Computed values

r2SCAN meta-GGA gives Be3Sc2Th3O12 (Ia-3d) a V/N of 11.7 A^3/atom.
HSE06 hybrid DFT predicts that double perovskite Ba2MgTeO6 has an E_f of -2.33 eV atom⁻¹.
Boltzmann equation in PET-MAD, on a structure that the potential relaxed and DFT didn't predicts that Tl2BaZn2Si2Te8 (P222) (temperature: 300) has a mean relative phonon linewidth at 300 K (BTE, machine-learning potential) of 10.13 %.
HSE06 hybrid DFT gives BiSbB3N3 (P3) a calculated Eg (direct) of 1.26 eV.
r2SCAN, for the best-conducting or the mean polarisation predicts that Ba2Ag17 (R-3m) has a lowest plasmon energy ħω_p (highest-conductivity or averaged polarization) of 3.52 eV.
r2SCAN meta-GGA gives LiZnSn (F-43m) an optical transmission window width above the lowest-energy plasmon of 0.00 eV, an energy width of the hyperbolic regime of 0.00 eV, a C* value in CIELAB colour space of 53, a lightness index L* of 78, an a* of 22 and a b* component in CIE L*a*b* color space of 49.
HSE06 hybrid DFT gives CaZnNI (Pbca) a calculated Eg of 3.30 eV.
r2SCAN meta-GGA predicts that the (110) surface plane of ScMgRhSn (F-43m) has an E_surf of 1.06 J/m2.
r2SCAN+rVV10 predicts that Y5Ge2Te2 (Cmce) has a mass per unit volume of 5.99 g/cc, an energy above the convex hull of competing phases of 66 meV atom⁻¹, a cohesive energy of 5.10 eV atom⁻¹ and a total DOS at the Fermi energy of 0.76 per eV per atom.
r2SCAN+rVV10 gives monoclinic MnSb2S4 (C2/m) a V/N of 23.5 A^3/atom. Experiment gives MnSb2S4 (Pnma) a volume of 22.45 Å³/atom (diffraction).
Boltzmann equation in r2SCAN+rVV10 predicts that hafnium oxysulfide (P213) (temperature: 300) has a r²SCAN+rVV10 κl,avg at T = 300 K of 9.6 W/m·K, a lattice thermal conductivity along the least conductive direction at 300 K (BTE, r2SCAN) of 9.63 W/m·K, a κL,max/κL,min at 300 K (r2SCAN, BTE) of 1.00, an average phonon linewidth-to-frequency ratio at 300 K from the Boltzmann transport equation with r2SCAN of 0.71 % and a proportion of κL due to wave-like phonon tunnelling at 300 K (Boltzmann equation, r2SCAN) of 1.22 %.
r2SCAN meta-GGA predicts that the (30-34) surface of Zr5Al4 (P63/mcm) has an E_surf of 1.84 J/m2.